Simulation summary

[r2SCAN] In4N2PAs (#156): V/N = 20.8 Å^3/atom
[r2SCAN] tetragonal AIS, +1% uniaxial strain parallel to [100]: V/N = 24.7 Å^3/atom [measured: unstrained AgInS2 (I-42d): volume 24.16 Å³/atom (diffraction)]
[r2SCAN] ordered Cd0.5Hg0.5S (#160): V/N = 25.7 Å^3/atom
[r2SCAN] Ca3N2 (calcium nitride) (#12): V/N = 17.1 Å^3/atom
[TM] Ir3Fe (#123), (110)-plane biaxial strain: +3.6%: V/N = 14.2 Å^3/atom
[SCAN] Sr2LiAsO (#123): V/N = 21.1 Å^3/atom
[PET-MAD-S 1.6+D3(BJ) (machine-learned potential)] Ba2CN2Br2 (#12): V/N = 26.3 Å^3/atom
[PBEsol] Ca2CdSe3 (Immm): V/N = 25.9 Å^3/atom